Simulation summary

According to PET-OMAD-S (machine-learned potential), Ba2MgAl2As4 in C2/m (remark: without LO-TO splitting) has a top zone-centre optical mode of 365 cm^-1. According to PBEsol, CsRb2ReO4 in I-4 (+0.8% biaxial strain in the (001) plane) has a strain energy of 0.436 meV/atom and a mean in-plane normal stress in the tension-positive convention of 0.394 GPa. According to r2SCAN-L, Cd3HgTl4Cl4 in I-42m has a density of states N(E) averaged over approximately E_F ± 0.4 eV of 0.098 states/eV per atom. According to PBEsol, TaAu3S3Te in No. 160 has a conduction-band effective mass of 0.23 m_0. At the HSE06 level, MoW2Ta2N5 in No. 156 shows a density of states N(E) averaged over approximately E_F ± 0.2 eV of 0.355 states/eV per atom. At the mBJ level, C40 CrSi2 in No. 180 shows a theoretical band gap E_g of 0.54 eV. Measurements on it find a band gap of 0.35 eV. At the r2SCAN+SOC level, ZnScMg2 in No. 99 shows an atomic volume of 20.4 Å3/atom. At the LDA level, PtRhWV in No. 47 shows a density of states N(E) averaged over approximately E_F ± 0.2 eV of 0.563 states/eV per atom and a Fermi-surface average of v_F of 5.717 10⁵ m/s. At the HSE06 level, ordered In0.5Al0.5P in No. 115 (P = 2 GPa) shows an atomic volume of 22.4 Å3/atom. At the r2SCAN-L level, CaLaPdCu in F-43m shows a density of states N(E) averaged over approximately E_F ± 0.2 eV of 0.667 states/eV per atom and a Fermi-surface average of v_F of 4.873 10⁵ m/s. According to EAM (force field), MoSi2-type AlAu2 (+1% equibiaxial strain in (001)) has a lowest zone-centre optic mode frequency (negative when imaginary) of 93.67 cm^-1. According to optB88-vdW, SrBa3I4Br4 in No. 6 (remark: doubtful: it includes the strain energy of another functional's geometry) has a formation energy per atom of -2.44 eV per atom.